DFT results

PBEsol run on Ti2HfCN2 (space group Imm2) finished: V/N = 10.3 Å^3/atom
rev-vdW-DF2 run on AlBN2 (space group P-3m1) finished: V/N = 12.4 Å^3/atom
PBEsol run on Cu3NbSe2S2 (space group Cmm2) finished: V/N = 20.9 Å^3/atom
PET-OMat-S (machine-learned potential) run on ordered LiAlSi0.5Ge1.5O6 (space group P1) finished: V/N = 10.8 Å^3/atom
PET-OMAD-S (machine-learned potential) run on ordered Ga0.5Al0.5N (space group P3m1), -1.6% equibiaxial strain in (0001) finished: V/N = 10.7 Å^3/atom
PBE run on CoPd (space group R-3m) finished: V/N = 13.4 Å^3/atom
PBE run on W2NbGeSi5 (space group I4mm) finished: V/N = 14.4 Å^3/atom
r2SCAN run on hcp Ag, +1.5% equibiaxial strain in (11-20) finished: V/N = 17.6 Å^3/atom; vs measured: unstrained Ag (P63/mmc): volume 17.81 Å³/atom (diffraction)
PBEsol run on Au2Bi (space group Fd-3m) finished: V/N = 21.1 Å^3/atom; vs measured: volume 20.87 Å³/atom (diffraction)
LDA run on CuAu-I ordered InGaAs2 (space group P-4m2), at 4.5 GPa finished: V/N = 23.4 Å^3/atom
LDA+U run on ordered Mg0.75Zn0.25O (space group Pm-3m) finished: V/N = 9.1 Å^3/atom
MACE-MPA-0 (machine-learned potential) run on ScGaGeSiO7 (space group P1), -3% biaxial strain in the (001) plane finished: V/N = 11.3 Å^3/atom
PBEsol run on KNaNiF4 (space group I4mm) finished: V/N = 13.8 Å^3/atom
MACE-MPA-0 (machine-learned potential) run on Zr2CSi (space group R-3m), at 2 GPa finished: V/N = 16.0 Å^3/atom
GFN1-xTB (tight binding) run on ordered TiSe0.5S0.5 (space group Imm2), -0.75% equibiaxial strain in (100) finished: V/N = 16.7 Å^3/atom
optB88-vdW run on ordered Hg0.125Zn0.875S0.75Te0.25 (space group P3m1) finished: V/N = 23.6 Å^3/atom
PBEsol run on TbAl4 (space group Imma) finished: V/N = 18.4 Å^3/atom
RPBE run on ordered CuIn0.5Al0.5O2 (space group C2/m), -1% equibiaxial strain in (001) finished: V/N = 12.5 Å^3/atom
PBE+D3(BJ) run on InGaSeTe (space group P-6m2), at 1 GPa finished: V/N = 28.7 Å^3/atom
PBEsol run on cubic CaTiO3 (space group Pm-3m) finished: V/N = 11.4 Å^3/atom; vs measured: CaTiO3 (Pnma): volume 11.17 Å³/atom (diffraction)
PBEsol run on AgLiH2O2 (space group Pm), at 8 GPa finished: V/N = 8.7 Å^3/atom
LDA run on LiGaCl4 (space group C2/m) finished: V/N = 19.5 Å^3/atom
PBE run on Ca3Pb (space group Pm-3m), -1.6% [001] uniaxial strain finished: V/N = 32.5 Å^3/atom
PET-OMAD-S (machine-learned potential) run on Sc3C2I (space group P-3m1) finished: V/N = 16.4 Å^3/atom